Calculated properties

In4ScAg5S10 in I-42d, tetragonal by r2SCAN+rVV10 → heat of formation -0.7 eV/atom
TiMoN2 in P63/mmc by r²SCAN → heat of formation -1.0 eV/atom
scrutinyite (lead(IV) oxide) by r2SCAN+rVV10 → heat of formation -1.0 eV/atom; vs experimental value: formation enthalpy = -265.8 kJ/mol, or -0.9183 eV/atom (α, 298 K)
MnAl2O5 in Cmcm by r²SCAN → heat of formation -2.8 eV/atom
OsCa15O16 in Cmcm, orthorhombic by r²SCAN → heat of formation -3.0 eV/atom
Ni4GdCsSi4 in P4/mmm, tetragonal by r²SCAN → heat of formation -0.5 eV/atom
Ru18Ni2Ti9B8 in P4/mbm, tetragonal by r²SCAN → heat of formation -0.6 eV/atom
TaCuO3 in R-3, rhombohedral by HSE → heat of formation -2.1 eV/atom
V2Mo2O11 in C2 by r2SCAN+rVV10 → heat of formation -2.3 eV/atom
β-tellurium dioxide in Pbca, orthorhombic by r2SCAN+rVV10 → heat of formation -1.1 eV/atom; vs experimental value: formation enthalpy = -77.1 kcal/mol (tellurite)
Co5Si in P4/mmm by r²SCAN → heat of formation -0.1 eV/atom
Y2SiO5 in P21/c by HSE → heat of formation -3.5 eV/atom; vs experimental value: Y2SiO5 (C2/c): formation enthalpy = -2868 kJ/mol (high-temperature drop solution calorimetry)
GaInTeO6 in P42nm, tetragonal by r2SCAN+rVV10 → heat of formation -1.7 eV/atom
Sc6HfSe8 in P4332 by r²SCAN → heat of formation -1.8 eV/atom
Fe6Na5O12 in P-1, triclinic by r2SCAN+U+rVV10 → heat of formation -1.7 eV/atom
Cu2KPO4 in I4/mcm, tetragonal by HSE → heat of formation -1.7 eV/atom
Pd15ZnBi4 in P4/mmm by r²SCAN → heat of formation -0.3 eV/atom
Ru3Ca2O8 in R-3m, rhombohedral by r²SCAN → heat of formation -1.8 eV/atom
WTa2SnAlLiO12 in P-421m, tetragonal by r²SCAN → heat of formation -2.7 eV/atom
trinickel silicide (Ni3Si) in P63/mmc, hexagonal by r²SCAN → heat of formation -0.4 eV/atom; vs experimental value: Ni3Si (Pm-3m): formation enthalpy = -149.1 kJ/mol (298 K)
K2N2O5 in Pmc21, orthorhombic by r²SCAN → heat of formation -1.0 eV/atom
AuW2Nb in P4/nmm, tetragonal by r²SCAN → heat of formation 0.0 eV/atom
In2Zn2Te5 in C2, monoclinic by r2SCAN+rVV10 → heat of formation -0.5 eV/atom
orthorhombic VCaO3 by r²SCAN → heat of formation -3.0 eV/atom